r2SCAN predicts that an O atom (bonded to 1 In, 1 Ga and 1 Zn at 1.81 to 2.08 Å) in InGaZnO4 (amorphous, low density, 5.24 g/cm³) (undefected host, quenched structure no. 1) (remark: such values missed their lab check; a learned potential made the glass) has a ¹⁷O QCC (C_Q) of -4.70 MHz and a quadrupolar asymmetry parameter ηQ of 0.85.

DD-PBE0 on HSE06 geometries predicts that Y on In's site in bixbyite In2O3 (Ia-3) (charge +1, spin 1/2, on the In site with 6 O at a mean 2.19 Å, about C2 symmetry, nucleus: In with 6 O at 2.12 to 2.26 Å, 2.26 Å from the atom with the most spin, mean of 2 alike) has a NQCC of ¹¹⁵In of 167 MHz and a local spin population from Voronoi analysis of -0.004 electrons.

harmonic transition-state theory on rev-vdW-DF2 gives the elementary step cyclo[C(CCH2)CHCHCHCH]* → cyclo[C(CCH)CHCHCHCH]* + H* on the Al/Ir-terminated IrAl(110) surface (remark: this method missed its lab check on barriers) a log10 of the forward rate coefficient in s⁻¹ at 200 °C of 6.8, a log10 of the forward rate coefficient in s⁻¹ at 300 °C of 7.9, a log10 of the forward rate coefficient in s⁻¹ at 400 °C of 8.7, a log₁₀(k_−1/s⁻¹), reverse step, per site with θ = 1 for each reacting adsorbate, T = 300 °C of 5.3 and a log10 of the reactive sticking probability at 300 °C of 0.0.

r2SCAN predicts that hexagonal aluminum nitride (P6_3mc) (WZ, (10-10)[0001] shear loading, other σij = 0) (remark: past the first instability in r2SCAN) has a frequency of the softest non-translational phonon mode in a small supercell under 28% shear strain (negative values denote imaginary modes) of 2.57 THz.

HSE06-D3//r2SCAN+rVV10 predicts that GaEt3 adsorbed on bare bixbyite Y2O3(111) (undissociated, 0.52 molecules/nm²) (remark: not checked against measurements) has an energy of adsorption, negative when adsorption is favorable of -2.70 eV.

LAK on r2SCAN geometries gives an O atom (bonded to 2 In, 1 Ga and 1 Zn at 1.87 to 2.19 Å) in amorphous 4:2:3 indium-gallium-zinc oxide (undefected host, quenched structure no. 5) (remark: such values missed their lab check; a learned potential made the glass) a ¹⁷O QCC (C_Q) of -2.95 MHz.

ωB97M-V//ωB97X-D3(BJ) gives GeCl(OH)3 → Ge(OH)3 + Cl (gas phase) (remark: not checked against measurements) a 0 K bond dissociation energy of 4.10 eV.

optB88-vdW//r2SCAN+rVV10 predicts that TiCl4 adsorbed on a full inhibitor layer of aniline (bound by aniline → C6H6N* + ½ H2; 4.5 per nm²), less one molecule per cell, on bare TiN(100) slab (1.78 nm² surface unit cell) (remark: not checked against measurements) has an E_ads of the molecule (negative = bound) of -2.59 eV.

DD-r2SCAN predicts that a manganese interstitial defect in germanium (N↑ − N↓ equivalent to 5 μB at q = +2 and 4 μB at q = +1) (remark: the carrier changes its orbital on the way; such barriers missed their lab check, and real ones can be far lower) has a non-radiative electron-capture barrier by Marcus theory, starting from charge state +2 of 0.27 eV, a classical h⁺ capture barrier (CCD curve crossing, q_initial = +1) of 0.25 eV and a Marcus barrier height for hole trapping at the defect with charge +1 of 0.29 eV.

r2SCAN gives a pair made of an indium substitutional and an aluminum substitutional in silicon (lowest formation energy configuration for each q) (remark: the pair may not be bound) a relaxation volume in charge state -2 with the Fermi level at the valence band maximum of 16.3 Å^3, a V_rel (q = -2, EF = CBM) of 21.9 Å^3, a rate of change of the formation energy with equibiaxial tensile strain in (001), charge -2, Fermi level at the top of the valence band of -124 meV/%, a strain sensitivity of the defect formation energy under [110] uniaxial tensile stress, signed minimum over orientations (q = -2, Fermi level at VBM) of -61 meV/% and an upper limit over orientations of the formation energy vs. tensile strain slope, uniaxial stress along [110], charge -2, Fermi energy at the valence band edge of -56 meV/%.

HISS predicts that a single Cl-for-O substitution in an amorphous oxide with cation composition In:Ga:Zn = 2:2:1 (at the oxygen site with four indium nearest neighbours at 2.21, 2.23, 2.29 and 2.44 Å prior to defect formation) (remark: a learned potential made the glass; not checked against measurements; one site in one model) has a (+/−) CTL below the CBM of -0.35 eV.

transition-state theory on optB88-vdW//r2SCAN+rVV10 gives the reaction [C2H3O2]* + HfCl4 → Cl* + [C2H3O2]HfCl3* at a full inhibitor layer of acetic acid (bound by AcOH → C2H3O2* + ½ H2; 7.6 per nm²), less one molecule per cell, on bare Ru(0001) (1.57 nm² cell, gas at 10 Pa) (remark: not checked against measurements; a higher saddle may lie on the way; the product can fall back, so it assumes a further step that takes 1 s; with estimated vibrations) a log10 of the net turnover frequency in s⁻¹ at 150 °C, neglecting competing reactions of 4.0, a log10 of the net turnover frequency in s⁻¹ at 250 °C, neglecting competing reactions of 1.2 and a log10 of the net turnover frequency in s⁻¹ at 350 °C, neglecting competing reactions of -1.1.

r2SCAN+rVV10 predicts that the reaction [C2H3O2]* + Ti(NMe2)4 → NMe2* + [C2H3O2]Ti(NMe2)3 (Ti(NMe2)4 = tetrakis(dimethylamido)titanium) at a full inhibitor layer of acetic acid (bound by AcOH + NH2* → C2H3O2* + NH3; 4.3 per nm²) on NH2/NH-terminated amorphous Si3N4 (4.3 NH2/nm², 4.3 NH/nm²) (1.16 nm² surface unit cell) (remark: one patch of a glass that a learned potential made; the slab has a lower form) has a Bader charge of the reacting Si atom at the transition state of 3.14 e, a Bader charge of the reacting O atom at the transition state of -1.31 e, a Bader charge of the reacting Ti atom at the transition state of 2.08 e and a Bader charge of the reacting N atom at the transition state of -1.40 e.

rev-vdW-DF2 gives the reaction CH3CHCH2* → CH3CHCH* + H* on Hf/N-terminated HfN(100) (remark: not checked against measurements; the program warned about an electronic state) a reaction energy with each species adsorbed separately of 0.17 eV.

r2SCAN gives LaPd2Al2 (P4/nmm) an a of 4.427 angstrom and a lattice constant c of 10.073 angstrom. Measurements on it find a = 4.439, c = 9.915 Å (tetragonal CaBe2Ge2 type, powder X-ray diffraction).

transition-state theory on r2SCAN+rVV10 gives the reaction C4H10O3P* + H2O → BuPO3H2 + OH* at a full inhibitor layer of butylphosphonic acid (bound by BuPO3H2 + OH* → PC4H10O3* + H2O; 0.7 per nm²) on methylated amorphous SiO2 (a model of SiOCH), with 2.8 Si-CH3 and 1.4 OH per nm² (1.45 nm² cell, gas at 10 Pa) (remark: this method missed its lab check on layers' densities and losses; one patch of a glass that a learned potential made; the adsorbed product is no minimum; the products lie above the transition state; the saddle covers only an earlier part of the step; the slab may have a lower form) a log10 of the net turnover frequency in s⁻¹ at 150 °C, neglecting competing reactions of -1.1, a log10 of the net turnover frequency in s⁻¹ at 250 °C, neglecting competing reactions of -0.7, a log10 of the net turnover frequency in s⁻¹ at 350 °C, neglecting competing reactions of -0.5 and a log10 of the net turnover frequency in s⁻¹ at 450 °C, neglecting competing reactions of -0.3.